First-principles data

compound & space group & case & lab value & method & remark & result \\
\hline
NaCl-type cuprous chloride & - & - & - & GGA-PBEsol & - & energy relative to wurtzite 151.8 meV per atom \\
MoReSe4 & P-6m2, No. 187 & - & - & LDA & doubtful: it includes the strain energy of another functional's geometry & formation energy from the elements -0.35 eV atom⁻¹ \\
CaGe2 & Cmmm & - & - & GGA-PBE & - & calculated density 4.315 g cm⁻³; mean NN distance 2.733 Å; cell parameter a 4.628 Å; b 7.281 Å; lattice constant c 4.233 Å; minimum pair distance r_min around Ca sites 3.191 Å \\
Pb3C2Ge & P3m1, No. 156 & at 3 GPa & - & LDA & - & mean density of states in a window of roughly ±0.4 eV centred on EF 0.195 states/eV per atom \\
LuYAl2O6 & Pmma, No. 51 & Pmma order with 67% unlike pairs & - & GGA-PBEsol & - & computed band-gap energy 4.47 eV \\
Ca & Fm-3m & at 8 GPa & - & GGA-PBE & - & c44 23.86 GPa \\
Cd4TeSSe2 & P3m1, No. 156 & -3% biaxial strain in the (0001) plane & - & Stillinger-Weber (force field) & - & strain energy Es 17.31 meV per atom; average in-plane normal stress (+ tensile, − compressive) -3.446 GPa \\
TiAl & P-3m1 & - & - & rev-vdW-DF2 & - & mean density of states in a window of roughly ±0.2 eV centred on EF 0.750 states/eV per atom; mean carrier speed at the Fermi energy 3.743 10⁵ m/s \\
SnGeO2 & Cmc21, No. 36 & - & - & HSE06@PBE & - & computed band-gap energy 2.30 eV \\
NiPS3 (nickel thiophosphate) & C2/m, No. 12 & +3% biaxial strain in the (001) plane & - & PET-OMat-S+D3(BJ) (machine-learned potential) & - & volume per atom 18.7 Å³ per atom \\
Si4GeC3 & P-43m, No. 215 & -2% biaxial strain in the (001) plane & - & GGA-PBE & - & calculated density 3.662 g cm⁻³; mean NN distance 1.986 Å; min. C–1NN distance 1.954 Å; maximum distance from C to its first-shell neighbors 1.964 Å; out-of-plane strain ε⊥ for the (001) orientation 1.428 % \\
vacancy-ordered double perovskite cesium hexaiodostannate(IV) & - & - & volume = 43.67 Å³/atom (293 K, diffraction) & GGA-PBEsol & - & volume per atom 42.9 Å³ per atom \\
Na4InFe3O8 & C2/m, No. 12 & - & - & PBE+U & - & volume per atom 11.5 Å³ per atom \\
Ti3NbCo12 & Cmmm, No. 65 & - & - & PET-OMat-S (machine-learned potential) & - & volume per atom 11.6 Å³ per atom \\
zinc-blende boron monophosphide & - & +3% uniaxial strain along [111] & unstrained BP (F-43m): band gap = 2.0 eV (298 K) & HSE06@PBE & - & computed band-gap energy 1.91 eV \\
Co2NiCu & P-6m2, No. 187 & - & - & MACE-MPA-0 (machine-learned potential) & - & formation energy from the elements 0.07 eV atom⁻¹ \\
ZrSi2N4 & Pm, No. 6 & -2.4% uniaxial strain along [010] & - & PET-OMat-S (machine-learned potential) & - & strain energy Es 7.742 meV per atom; axial stress under uniaxial loading (tensile positive) -8.373 GPa \\
hexagonal gallium(III) nitride & - & - & band gap = 3.5 eV (wurtzite) & HSEsol & - & computed minimum direct band gap 2.932 eV \\
TaNbCo6 & P4/mmm, No. 123 & - & - & SevenNet-l3i5 (machine-learned potential) & - & volume per atom 12.1 Å³ per atom \\
W2SSeTe2 & P3m1, No. 156 & +1.5% biaxial strain in the (0001) plane & - & GLLB-SC & - & direction-averaged hole mass mh (harmonic mean) 0.771 mₑ \\
SnGe4Si & P3m1, No. 156 & -2.25% biaxial strain in the (11-20) plane & - & r²SCAN & without LO-TO splitting & maximum zone-center phonon frequency (no LO-TO splitting) 400 1/cm \\
Al2SeS & P-3m1, No. 164 & P3m1 order with 0% unlike pairs & - & PBE+D3(BJ) & - & E − E(P-6m2 order, 33% unlike pairs) -0.227 meV per atom \\
WMoS4 & R3m, No. 160 & - & Mo0.5W0.5S2 (R3m): optical gap = 1.87 eV (nanostructure, 1 layer, 295 K, reflectance contrast) & GFN1-xTB (tight binding) & doubtful: it relaxed to a cell whose proportions differ from the given one's by over 8% & computed band-gap energy 0.94 eV \\
defect chalcopyrite cadmium selenogallate & - & +1.5% biaxial strain in the (110) plane & unstrained CdGa2Se4 (I-4): smallest direct gap = 2.5 eV (direct, photoconductivity) & SCAN & - & computed minimum direct band gap 1.702 eV \\